{"compound": "Sr6HfO8", "space_group": "Fm-3m", "method": "HSE06", "theoretical band gap [eV]": 5.12}
{"compound": "Bi3Mo2SbO12", "space_group": "P1", "method": "HSE06", "theoretical band gap [eV]": 2.83}
{"compound": "Bi3In5Se12", "space_group": "Ia-3d", "method": "HSE06+D3", "theoretical band gap [eV]": 2.02}
{"compound": "3R-CuGaO2", "method": "HSE06", "theoretical band gap [eV]": 2.45, "experimental value": "band gap 2.55 eV (powder, optical absorption)"}